Computed values

PET-OMAD-S (machine-learned potential) run on Al₆GaP₂As₅ (space group Imm2) finished: lowest q = 0 optical phonon frequency ν_opt (minus sign if imaginary) = 52.25 cm-1
MACE-MPA-0 (machine-learned potential) run on AlBi₃O (space group Pm3̄m) finished: cell volume per atom = 26.0 Å3/atom
PET-OMat-S (machine-learned potential) run on B2 ScAg (space group Pm3̄m), +1% (001) biaxial strain, out-of-plane dimension fixed (remark: without LO-TO splitting) finished: highest optical phonon frequency at Γ = 152 cm-1
rigid-ion Morse (force field) run on MgGeO₃ (space group R3) finished: cell volume per atom = 9.7 Å3/atom [experimental value: MgGeO3 (C2/c): volume 10.88 Å³/atom (293 K, diffraction)]